α-tin(II) sulfide (Pnma), +1% biaxial strain parallel to (100) by evGW0@r2SCAN (remark: doubtful: the result may owe much to the strain of another method's geometry) => computed energy gap 1.51 eV [measured: unstrained SnS (orthorhombic (GeS-type, Pnma)): band gap = 1.16 eV (single crystal, 20 K, x-polarised optical absorption)]
ordered Ge0.5Si0.5C (P-4m2), +2% biaxial strain parallel to (001) by PBEsol => strain energy 10.23 meV atom⁻¹, avg. in-plane stress (+ = tension) 7.380 GPa
FeBaSO (P21/m) by r2SCAN => net spin moment 0.00 μ_B/atom
ordered YSn0.5Ge0.5 (Pm) by HSE06 => density of electronic states g(E) within roughly 0.4 eV on either side of the Fermi level 0.415 states/eV per atom, E_mix (ref. YSn and YGe, both Cmcm) 27.95 meV atom⁻¹